Computed values

Within r²SCAN+rVV10, CaSnO3 (Pnma) is found to have a shear modulus of 90 GPa and a Young's modulus of 229 GPa. As measured, it has a shear modulus of 89.3 GPa (powder, ultrasonic interferometry).

hexagonal NaSc3Se4 (P6_3/mmc) was studied in DFT (r2SCAN), where its shear modulus equals 30 GPa and its Young's modulus equals 77 GPa.

Within DFT (r2SCAN), monoclinic Ti3Ta2C4 (C2/m) is found to have a shear modulus of 156 GPa and a Young's modulus of 382 GPa.

Within DFT (r2SCAN), orthorhombic CuMnTiS4 (Imma) is found to have a shear modulus of 34 GPa and a Young's modulus of 91 GPa.

wolframite-type ScNbO4 (P2/c) was studied in DFT (r2SCAN), where its shear modulus equals 69 GPa and its Young's modulus equals 184 GPa.

Within DFT (r2SCAN), ThIn3 (Pm-3m) is found to have a shear modulus of 36 GPa and a Young's modulus of 92 GPa.

Within DFT (r2SCAN), Sr3Al3NbSi2O14 (P321) is found to have a shear modulus of 56 GPa and a Young's modulus of 143 GPa.

orthorhombic CuGaTeS (I2_12_12_1) was studied in r²SCAN+rVV10, where its shear modulus equals 31 GPa and its Young's modulus equals 81 GPa.

Within DFT (r2SCAN), TbCo9Si2 (I41/amd) is found to have a shear modulus of 60 GPa and a Young's modulus of 160 GPa.

NaLaTa2O7 (I-4m2) was studied in DFT (r2SCAN), where its shear modulus equals 46 GPa and its Young's modulus equals 118 GPa.

Within r²SCAN+rVV10, cubic DyMg3 (Fm-3m) is found to have a shear modulus of 30 GPa and a Young's modulus of 74 GPa.

Within DFT-PBEsol, orthorhombic Hf3SnN (Cmcm) is found to have a shear modulus of 59 GPa and a Young's modulus of 156 GPa.

orthorhombic MgAlCrS4 (Imma) was studied in r²SCAN+rVV10, where its shear modulus equals 38 GPa and its Young's modulus equals 100 GPa.

Within DFT (r2SCAN), cubic zirconium nitride is found to have a shear modulus of 158 GPa and a Young's modulus of 396 GPa. Experimentally, it has a shear modulus of 159 GPa (NaCl type) and a Young's modulus of 340 GPa (sound velocity).

orthorhombic NaErTi2O6 (Pmn2_1) was studied in r²SCAN+rVV10, where its shear modulus equals 94 GPa and its Young's modulus equals 241 GPa.

Within DFT (r2SCAN), Hf3BN2 (Immm) is found to have a shear modulus of 181 GPa and a Young's modulus of 434 GPa.

monoclinic Cu2Nb8O21 (C2/m) was studied in DFT (r2SCAN), where its shear modulus equals 87 GPa and its Young's modulus equals 231 GPa.

monoclinic Y2Nb2C3 (C2/m) was studied in DFT (r2SCAN), where its shear modulus equals 109 GPa and its Young's modulus equals 264 GPa.

Within DFT (r2SCAN), cubic MgCu2Si (Fm-3m) is found to have a shear modulus of 18 GPa and a Young's modulus of 53 GPa.

Within r²SCAN+rVV10, orthorhombic HfRhZn (Cmcm) is found to have a shear modulus of 72 GPa and a Young's modulus of 189 GPa.

tetragonal ZrTa2N (I4/mmm) was studied in DFT (r2SCAN), where its shear modulus equals 105 GPa and its Young's modulus equals 273 GPa.

Within r²SCAN+rVV10, orthorhombic perovskite calcium zirconium sulfide is found to have a shear modulus of 42 GPa and a Young's modulus of 106 GPa.

Within DFT (r2SCAN), orthorhombic Sr2ZnSi3 (Fmmm) is found to have a shear modulus of 48 GPa and a Young's modulus of 114 GPa.

delta′-dititanium nitride (I4_1/amd) was studied in DFT (r2SCAN), where its shear modulus equals 115 GPa and its Young's modulus equals 289 GPa.

triclinic MgCd2(PO4)2 (P-1) was studied in r²SCAN+U, where its shear modulus equals 33 GPa and its Young's modulus equals 87 GPa.

Within r²SCAN+rVV10, GdH2Cl (R-3m) is found to have a shear modulus of 26 GPa and a Young's modulus of 64 GPa.

cubic ruthenium ditelluride was studied in DFT (r2SCAN), where its shear modulus equals 85 GPa and its Young's modulus equals 207 GPa.

monoclinic K2CeCu2S4 (C2/m) was studied in DFT (r2SCAN), where its shear modulus equals 22 GPa and its Young's modulus equals 57 GPa.

Co3Si (P63/mmc) was studied in DFT (r2SCAN), where its shear modulus equals 78 GPa and its Young's modulus equals 209 GPa.

orthorhombic YCd4 (Imma) was studied in r²SCAN+rVV10, where its shear modulus equals 21 GPa and its Young's modulus equals 57 GPa.

Within DFT (r2SCAN), orthorhombic barium digermanide is found to have a shear modulus of 19 GPa and a Young's modulus of 48 GPa.

rhombohedral Sr6Nb7O21 (R-3) was studied in DFT (r2SCAN), where its shear modulus equals 99 GPa and its Young's modulus equals 254 GPa.